{"compound": "rhombohedral In₄GaBi₅", "space_group": "R3m, no. 160", "system": "under biaxial strain of +2.25% in the (0001) plane", "method": "GGA-PBE", "remark": "doubtful", "density of states within about 0.2 eV of the Fermi level [states/eV per atom]": 0.145}
{"compound": "TiWRuCo", "space_group": "P4mm", "method": "GGA-PBE", "density of states within about 0.2 eV of the Fermi level [states/eV per atom]": 0.752, "mean Fermi velocity [10⁵ m/s]": 3.334, "spin polarisation near the Fermi level [%]": -11.49, "largest spin moment on one atom [μB]": 0.836, "Drude plasma energy (mean over directions) [eV]": 4.582, "Drude plasma energy (in the basal plane) [eV]": 4.880}
{"compound": "hexagonal ScFe₅", "space_group": "P6/mmm, no. 191", "method": "r²SCAN", "density of states within about 0.2 eV of the Fermi level [states/eV per atom]": 0.764, "spin polarisation near the Fermi level [%]": -61.62, "largest spin moment on one atom [μB]": 2.611}
{"compound": "tetragonal Sr₂ZrRuO₆", "space_group": "I4/m, no. 87", "system": "under biaxial strain of -1% in the (001) plane", "method": "LDA", "density of states within about 0.2 eV of the Fermi level [states/eV per atom]": 0.313, "spin polarisation near the Fermi level [%]": -64.78, "largest spin moment on one atom [μB]": 1.382}
{"compound": "tetragonal Nd₂CuO₄", "space_group": "I4/mmm, no. 139", "method": "r2SCAN+rVV10", "density of states within about 0.2 eV of the Fermi level [states/eV per atom]": 0.432, "spin polarisation near the Fermi level [%]": 81.14, "largest spin moment on one atom [μB]": 2.584, "lab value": "ordered moment 1.3 μB (for Nd, 0.4 K, neutron diffraction)"}
{"compound": "trigonal SnPt₂Se₆", "space_group": "P3̄m1, no. 164", "system": "+3% strain applied along the [0001] axis", "method": "rev-vdW-DF2", "density of states within about 0.2 eV of the Fermi level [states/eV per atom]": 0.149}
{"compound": "rhombohedral Zr₂CN", "space_group": "R3̄m, no. 166", "method": "GGA-PBE", "density of states within about 0.2 eV of the Fermi level [states/eV per atom]": 0.253, "mean Fermi velocity [10⁵ m/s]": 8.260}
{"compound": "HfTi3Si4", "space_group": "Pm", "system": "-2.4% uniaxial strain along [001]", "method": "r²SCAN", "density of states within about 0.2 eV of the Fermi level [states/eV per atom]": 0.254}
{"compound": "rock-salt NbC", "space_group": "Fm-3m", "method": "GGA-PBE", "density of states within about 0.2 eV of the Fermi level [states/eV per atom]": 0.371, "mean Fermi velocity [10⁵ m/s]": 8.023, "shear modulus (Hill average) [GPa]": 207.3, "Young's modulus (Hill average) [GPa]": 505.9, "elastic constant C11 [GPa]": 660.3, "elastic constant C12 [GPa]": 121.9, "lab value": "shear modulus 182 GPa, Young's modulus 429 GPa (polycrystal, 300 K, nanoindentation), C11 620 GPa (rock salt, single crystal), C12 200 GPa (rock salt, single crystal)"}
{"compound": "tetragonal Fe₄SeTe₃", "space_group": "P4mm, no. 99", "method": "vdW-DF-cx", "density of states within about 0.2 eV of the Fermi level [states/eV per atom]": 0.665, "spin polarisation near the Fermi level [%]": 20.04, "largest spin moment on one atom [μB]": 2.306}
{"compound": "MoC", "space_group": "P63/mmc", "system": "on the lattice of MoN", "method": "optB88-vdW", "density of states within about 0.2 eV of the Fermi level [states/eV per atom]": 0.328, "mean Fermi velocity [10⁵ m/s]": 4.373}
{"compound": "monoclinic FeTi₂S₃Se", "space_group": "Cm, no. 8", "method": "LAK", "density of states within about 0.2 eV of the Fermi level [states/eV per atom]": 0.517}
{"compound": "tetragonal Sr₂RuBiO₆", "space_group": "P4/mmm, no. 123", "method": "GGA-PBE", "density of states within about 0.2 eV of the Fermi level [states/eV per atom]": 0.359, "spin polarisation near the Fermi level [%]": -62.03}
{"compound": "cubic CoAl", "space_group": "Pm3̄m, no. 221", "system": "fixed IrAl cell", "method": "GGA-PBEsol", "density of states within about 0.2 eV of the Fermi level [states/eV per atom]": 0.600, "mean Fermi velocity [10⁵ m/s]": 2.660, "largest spin moment on one atom [μB]": 0.000}
{"compound": "orthorhombic ZrHf₂TiSi₄", "space_group": "Pmm2, no. 25", "method": "GGA-PBEsol", "remark": "doubtful: the k-mesh, or the interpolation on it, may be too coarse", "density of states within about 0.2 eV of the Fermi level [states/eV per atom]": 0.448}
{"compound": "A15 Ta3Si", "space_group": "Pm-3n", "method": "PW91", "density of states within about 0.2 eV of the Fermi level [states/eV per atom]": 1.087}